- ZrRuCoMg (F$\bar{4}$3m), in the unit cell of ZrRuCoAl: r²SCAN electronic density of states near the Fermi level (within about 0.2 eV) 0.698 states/eV per atom, average v$_{F}$ 4.185 10⁵ m/s, maximum spin magnetic moment on a single atom 0.000 μB
- La$_{2}$YIn$_{3}$S$_{6}$ (C2/m), +2.25% equibiaxial strain in (010): HSE computed electronic band gap 2.06 eV
- CaSO (Imm2): MACE-MPA-0 (machine-learned potential) (remark: doubtful: it relaxed to a cell whose proportions differ from the given one's by over 8%) formation enthalpy -1.87 eV/atom
- In2Ge2Te7 (C2/m): MACE-MPA-0 (machine-learned potential) formation enthalpy -0.10 eV/atom
- Mg$_{8}$S$_{3}$Se$_{4}$Te (P4/mmm): r²SCAN electron band mass 0.39 m0
- Fe$_{5}$Co$_{2}$Pd (R3m): r²SCAN electronic density of states near the Fermi level (within about 0.2 eV) 0.626 states/eV per atom, spin polarization ratio near the Fermi energy -58.62 %, maximum spin magnetic moment on a single atom 3.094 μB
- Mg$_{2}$CoCu$_{3}$O$_{6}$ (Pm), parallel magnetic moments: r²SCAN V/N 9.8 A^3/atom
- SrTe3 (P-421m), at 2 GPa: HSE V/N 31.3 A^3/atom
- Cs$_{4}$Te$_{3}$Se (Pm): PET-OMat-S (machine-learned potential) formation enthalpy -0.90 eV/atom
- InSnS3 (C2/m), on the lattice of InGeS3: HSE06+D3(BJ) computed electronic band gap 1.63 eV
- CrFeB$_{4}$ (P6/mmm): PBEsol+DMFT maximum dynamically screened moment of a d shell in the paramagnetic state 1.147 μB, maximum short-time (τ = 0) d-shell moment 2.149 μB, mass enhancement m*/m 2.348
- SrVSb2 (R-3m): rVV10 electronic density of states near the Fermi level (within about 0.2 eV) 0.967 states/eV per atom, average v$_{F}$ 2.111 10⁵ m/s, spin polarization ratio near the Fermi energy 70.33 %, maximum spin magnetic moment on a single atom 1.595 μB
- α-quartz silicon(IV) oxide: HSE06@PBE computed smallest valence-to-conduction band gap at the same k-point 8.091 eV [experimental value: SiO2 (P42/mnm): optical gap 8.75 eV (single crystal, 290 K, optical absorption threshold)]
- Cs$_{2}$PbF$_{2}$Br$_{4}$ (I4/mmm), in the unit cell of Cs$_{2}$PbF$_{2}$Cl$_{4}$: r²SCAN (remark: doubtful) orientationally averaged effective hole mass (harmonic average) 0.863 m0
- NbNiSi (Imm2): BEEF-vdW V/N 13.7 A^3/atom
- V2NbCo3 (P4/mmm): GGA-PBEsol V/N 12.2 A^3/atom